We ran DFT (r2SCAN) on tetragonal Mg$_4$Bi$_2$O (No. 139) and found that its volume is 20.3 Å³ per atom.

We ran DFT (LDA) on orthorhombic SnGe$_5$ (No. 44) and found that its volume is 23.6 Å³ per atom.

We ran EAM (force field) on rhombohedral Ta$_2$PtAg$_3$ (No. 166) and found that its volume is 17.3 Å³ per atom.

When ScAl4N5 (I-4m2) (-2.25% uniaxial strain along [100]) is calculated with DFT (r2SCAN), the volume is 11.0 Å³ per atom.

We ran DFT-PBEsol on cubic MgRhNiIn (No. 216) and found that its volume is 14.9 Å³ per atom.

We ran DFT (r2SCAN) on Cd5Se3Te2 (Imm2) and found that its volume is 31.2 Å³ per atom.

We ran DFT (r2SCAN) on CsIrS2 (P-3m1) and found that its volume is 22.8 Å³ per atom.

We ran DFT (r2SCAN) on orthorhombic MgZrTiO$_5$ (No. 36) (4 GPa) and found that its volume is 12.1 Å³ per atom.

When monoclinic Na$_2$YBiTe$_4$ (No. 10) is calculated with DFT (r2SCAN), the volume is 32.5 Å³ per atom.

We ran hybrid DFT (HSE06) on rock-salt HfC (Fm-3m) (+3% biaxial strain in the (111) plane) and found that its volume is 13.1 Å³ per atom.

When tetragonal RbKMgH$_4$ (No. 107) (10 GPa) is calculated with r2SCAN+D3(BJ), the volume is 12.5 Å³ per atom.

We ran OFR2 on Mg4Te3O (P-43m) and found that its volume is 25.7 Å³ per atom.

We ran PET-MAD-S 1.6 (machine-learned potential) on tetragonal TiIrRhSn (No. 119) and found that its volume is 15.7 Å³ per atom.

We ran DFT-PBEsol on tetragonal SrAgF$_4$ (No. 140) and found that its volume is 15.3 Å³ per atom.

When tetragonal KRbMg$_2$Bi$_2$ (No. 99) is calculated with DFT-PBEsol, the volume is 34.1 Å³ per atom.

When InGa3Te2Se2 (R3m) (+1% biaxial strain in the (0001) plane) is calculated with PET-OMat-S+D3(BJ) (machine-learned potential), the volume is 28.6 Å³ per atom.

When tetragonal GeC$_2$Si$_5$ (No. 82) is calculated with DFT-PBEsol, the volume is 14.6 Å³ per atom.

We ran DFT (r2SCAN) on monoclinic HfTaPt$_{10}$ (No. 12) and found that its volume is 15.7 Å³ per atom.

Experiment gives unstrained Cu2ZnSnSe4 (I-42m) a volume of 22.93 Å³/atom (diffraction). We ran PET-MAD-S 1.6 (machine-learned potential) on kesterite Cu2ZnSnSe4 (I-4) (+1% biaxial strain in the (001) plane) and found that its volume is 23.4 Å³ per atom.

We ran PET-OMat-S (machine-learned potential) on orthorhombic TiMo$_2$Al$_9$ (No. 69) and found that its volume is 15.3 Å³ per atom.

As measured, Au3In (Pmmn) has a volume of 17.98 Å³/atom (diffraction). We ran SevenNet-0 (machine-learned potential) on cubic Au$_3$In (No. 221) and found that its volume is 19.1 Å³ per atom.

When HfZrSnC (P63mc) is calculated with TPSS, the volume is 17.6 Å³ per atom.

We ran SG4 on trigonal In$_6$P$_3$AsSb$_2$ (No. 156) and found that its volume is 28.7 Å³ per atom.

Measurements on Ge (Fd-3m) find a volume of 22.64 Å³/atom (298 K, diffraction). We ran Tersoff (force field) on monoclinic Ge (No. 12) and found that its volume is 24.0 Å³ per atom.

We ran vdW-DF2 on rhombohedral Ba$_2$IrNi (No. 160) and found that its volume is 36.9 Å³ per atom.

We ran DFT-PBEsol on rhombohedral NiAl$_4$ (No. 166) and found that its volume is 14.6 Å³ per atom.

When CaMoSe4 (I41/a) is calculated with DFT (r2SCAN), the volume is 27.9 Å³ per atom.

When Cs3Cl2I (P-3m1) is calculated with DFT-PBEsol, the volume is 45.5 Å³ per atom.

When Cd4S2SeTe (P3m1) is calculated with DFT (r2SCAN), the volume is 28.5 Å³ per atom.

When cubic Zr$_3$Rh (No. 223) is calculated with HSE03+SOC, the volume is 19.8 Å³ per atom.

When rhombohedral In$_2$Al$_5$As$_4$Bi$_3$ (No. 160) (ε_[1$\bar{1}$00] = -1.6%, uniaxial) is calculated with HISS, the volume is 27.5 Å³ per atom.

When Y6Pb3O2 (I4/mmm) is calculated with DFT (LDA), the volume is 23.3 Å³ per atom.